- tetragonal Ba4BiAsSb2O12 (I4/mmm): PBE+D3(BJ) mean density of states in a window of roughly ±0.4 eV centred on EF 0.075 states/eV per atom
- orthorhombic Al4P3As (Amm2), substitutional Pb on the Al site (Pb_Al) (next to 1 As and 3 P), 1 out of 16: DFT (LDA) lattice parameter a 3.902 Å, b 7.820 Å, lattice parameter c 11.04 Å, mean distance between the dopant and its 4 nearest neighbours 2.650 Å, per-atom volume change ΔV/V0 2.027 %
- monoclinic In2GaAl3P6 (Cm): PET-MAD-S 1.6 (machine-learned potential) bulk elastic modulus 74 GPa
- hexagonal Mn3Sn (0001) (P6_3/mmc), d_slab = 4.2 Å: DFT-r2SCAN net magnetization 2.7 μB per atom
- rhombohedral In4GaSb5 (R3m): DFT-r2SCAN (remark: doubtful: it includes the strain energy of another functional's geometry) formation energy -0.2 eV per atom
- Cu2InScO4 (P-3m1): DFT (LDA) (remark: doubtful: it includes the strain energy of another functional's geometry) formation energy -2.0 eV per atom
- orthorhombic Au2O3 (Fdd2): DFT-PBEsol V/N 13 Å³/atom [observed: volume = 12.95 Å³/atom (diffraction)]
- Cu3Sn2Bi (P-3m1), As substituting for Sn (site 1 of 2), 25% As: DFT-PBE lattice parameter a 4.219 Å, lattice parameter c 15.42 Å, mean distance between the dopant and its 6 nearest neighbours 2.716 Å, per-atom volume change ΔV/V0 -2.427 %
- 2-MnP4 (001) (P-1), d_slab = 9.8 Å: DFT-PBE (remark: doubtful) conduction band minimum below the vacuum level 4.9 eV
- monoclinic MoTe2 (P2_1/m), two-dimensional structure, 2-layer slab: PBE+D3(BJ) energy of cleavage 0.6 J m-2
- GeO2, film, in (001) orientation,, thickness of about 9 Å, with substitution of the outermost O by S: DFT-r2SCAN computed direct band gap 1.901 eV
- cubic LaFe4P12 (Im-3), substitutional Al on the Fe site (Al_Fe), 25% Al doping: DFT-PBE lattice parameter a 7.948 Å, mean distance between the dopant and its 6 nearest neighbours 2.472 Å, per-atom volume change ΔV/V0 4.859 %
- orthorhombic SnGeO4 (010) (Cmmm), d_slab = 10.0 Å: HSE06@PBE conduction band minimum below the vacuum level 6.3 eV
- orthorhombic MnCoF4 (Cmm2): PBE+rVV10L largest atomic spin magnetic moment 4.531 μB
- hcp Cd (P63/mmc), Au substituting for Cd, 1 in 36: DFT-PBE mean density of states in a window of roughly ±0.4 eV centred on EF 0.250 states/eV per atom
- cubic CsKAgInCl6 (F-43m): DFT-PBEsol (remark: doubtful) one-third of the trace of the high-frequency dielectric tensor 3.890, direction-averaged n(0) 1.972